DFT results

Within HSE06, InGa2AlP4 (space group P-42m) (remark: without LO-TO splitting) is found to have a highest optical phonon frequency at Γ of 425 1/cm.
Within HSE06, PtLiZn (space group I4mm) is found to have a cell volume per atom of 13.4 Å³/atom.
orthorhombic CuFeB2 (space group Imm2) was studied in HSE06 (remark: doubtful: a missing or small moment may come from starting with too little spin, or none), where its DOS near E_F (about ±0.2 eV) equals 0.309 states/eV per atom and its ⟨v_F⟩ equals 5.094 10⁵ m/s.
Within r2SCAN, tetragonal InPd5Se (space group P4/mmm) is found to have a computed energy band gap of 0.00 eV.
Within r2SCANh+SOC, MgZn4Se4Te (space group Cm) is found to have a computed energy band gap of 2.23 eV.
hexagonal In3Ni2ZnMg3 (space group P-62m) was studied in PBEsol (remark: without LO-TO splitting), where its highest optical phonon frequency at Γ equals 286 1/cm.
tetragonal Zn2PBr (space group P-4m2) was studied in HSE06, where its computed energy band gap equals 2.46 eV.
Within evGW@r2SCAN, monoclinic InSb3STe3Se2 (space group Cm) is found to have a computed energy band gap of 0.88 eV.
CoNi2Zn3 (space group P4/mmm) was studied in r2SCAN (remark: without LO-TO splitting), where its highest optical phonon frequency at Γ equals 263 1/cm.
Within PBEsol, hawleyite (cadmium sulphide) (sheared by +6.75% between the [001] and [110] axes) (remark: without LO-TO splitting) is found to have a highest optical phonon frequency at Γ of 233 1/cm. Measurements on CdS (F-43m) find a highest zone-centre phonon of 246 cm⁻¹ (film, 4.1 nm, 100 K, in situ resonant Raman).
Within r2SCAN, monoclinic Al3GaPAs3 (space group Pm) is found to have a cell volume per atom of 22.2 Å³/atom.
TaWMo2P4 (space group Fmm2) was studied in r2SCAN, where its λ_e-ph equals 0.284 and its electron mean free path λ (300 K) equals 8.067 nm.
cubic InCu4Mn (space group F-43m) was studied in SCAN+rVV10, where its DOS near E_F (about ±0.2 eV) equals 0.312 states/eV per atom, its spin polarization near the Fermi level equals 28.67 % and its largest local magnetic moment (spin contribution) equals 4.159 μB. As measured, InCu4Mn (P63mc) has an ordered moment of 4.5 μB (for Mn, at 22 K, by neutron diffraction).
trigonal AsSeCl (space group P3m1) was studied in LDA (remark: doubtful), where its static dielectric constant ε_0 equals 34.9.
Within SOGGA11, tetragonal BeMgGe2As4 (space group I-4) (at the lattice parameters of MgBeSn2As4) (remark: without LO-TO splitting) is found to have a highest optical phonon frequency at Γ of 410 1/cm.
HgBe2ZnS2Se2 (space group Cmm2) was studied in PBEsol, where its cell volume per atom equals 19.3 Å³/atom.
cubic PtTiSi (space group F-43m) (at 12 GPa) was studied in TM, where its cell volume per atom equals 15.7 Å³/atom.
cubic Sn3Mg8Ge (space group Pm-3m) was studied in PBEsol, where its Hill shear modulus equals 29.08 GPa, its VRH Young's modulus equals 71.93 GPa, its highest phonon frequency at q = 0 for the cell used in the calculation equals 293.2 1/cm, its enthalpy of mixing ΔH_mix from the Fm-3m end members Mg2Ge and Mg2Sn equals 11.07 meV/atom, its Hill-averaged Poisson ratio equals 0.237 and its speed of sound (longitudinal, polycrystalline) equals 4.891 km/s.
Within HSE12s, trigonal Ag2PbSe2 (space group P-3m1) is found to have a computed smallest direct gap of 1.116 eV.
hexagonal Zn4AgIrSi2 (space group P-6m2) (at the lattice parameters of IrRhZn4Si2) was studied in HSEsol, where its DOS near E_F (about ±0.2 eV) equals 0.181 states/eV per atom.
tetragonal CaCs2H2F2 (space group I4/mmm) was studied in HSE06, where its bulk modulus B equals 23 GPa.
Within HSE06, cubic Li12Sb3As (space group Pm-3m) (remark: doubtful: it includes the strain energy of another functional's geometry) is found to have an enthalpy of mixing ΔH_mix from the Fm-3m end members Li3Sb and Li3As of 9.137 meV/atom.
Within r2SCAN, tetragonal SnIrCa (space group P4/nmm) (+1.5% isotropic strain within the (001) plane) is found to have a DOS near E_F (about ±0.2 eV) of 0.465 states/eV per atom, a strain-induced change in total energy of 5.561 meV/atom and a mean in-plane stress (negative in compression) of 2.471 GPa.
Within MGGAC, monoclinic BiLaBa2O6 (space group C2/m) (uniaxial [010] strain of -1.5%) is found to have a computed smallest direct gap of 3.413 eV. Measurements on unstrained BiLaBa2O6 (monoclinic double perovskite, C2/m) find an optical gap of 1.77 eV (powder, diffuse reflectance).
trigonal TaHfN (space group P3m1) was studied in r2SCAN, where its DOS near E_F (about ±0.2 eV) equals 0.215 states/eV per atom, its ⟨v_F⟩ equals 5.110 10⁵ m/s, its Drude plasma energy ħω_p averaged over directions equals 3.579 eV, its basal-plane Drude plasma energy ħω_p equals 3.287 eV, its bare c-axis plasma frequency ω_p,c equals 4.100 eV and its orientation-averaged ρλ product equals 24.18 10⁻¹⁶ Ω m².
Ru5IrNi3 (space group P31m) was studied in PET-OMat-S (machine-learned potential), where its cell volume per atom equals 13.1 Å³/atom.
Within r2SCAN+D3(BJ), InPbS3 (space group P-31m) is found to have an E_form of -0.48 eV atom⁻¹.
SrAlGaB2O7 (space group R3) was studied in WC (remark: doubtful: it includes the strain energy of another functional's geometry), where its enthalpy of mixing ΔH_mix from the R32 end members SrGa2B2O7 and SrAl2B2O7 equals -1.922 meV/atom.
Within HSE06, tetragonal Ga2ZnLa (space group P4/mmm) is found to have a bulk modulus B of 60 GPa.
Within r2SCAN, Na2TeO4 (space group I4/mmm) is found to have a cell volume per atom of 12.9 Å³/atom. Experimentally, Na2TeO4 (Pbcn) has a volume of 13.22 Å³/atom (diffraction).
Within PET-OMat-S (machine-learned potential), tetragonal Zn4HgTe5 (space group I-4m2) is found to have a cell volume per atom of 30.9 Å³/atom.
Within PBEsol, cubic PdFr2H6 (space group Fm-3m) is found to have a cell volume per atom of 20.4 Å³/atom.